DFT results

hexagonal SiC (P6₃/mmc), at 2 GPa by r2SCAN+rVV10 (remark: without LO-TO splitting) -> highest optical phonon frequency at Γ 1037 cm-1 [measured: SiC (3-layer polytype, F-43m) at ambient pressure: highest zone-centre phonon 795 cm⁻¹ (Raman)]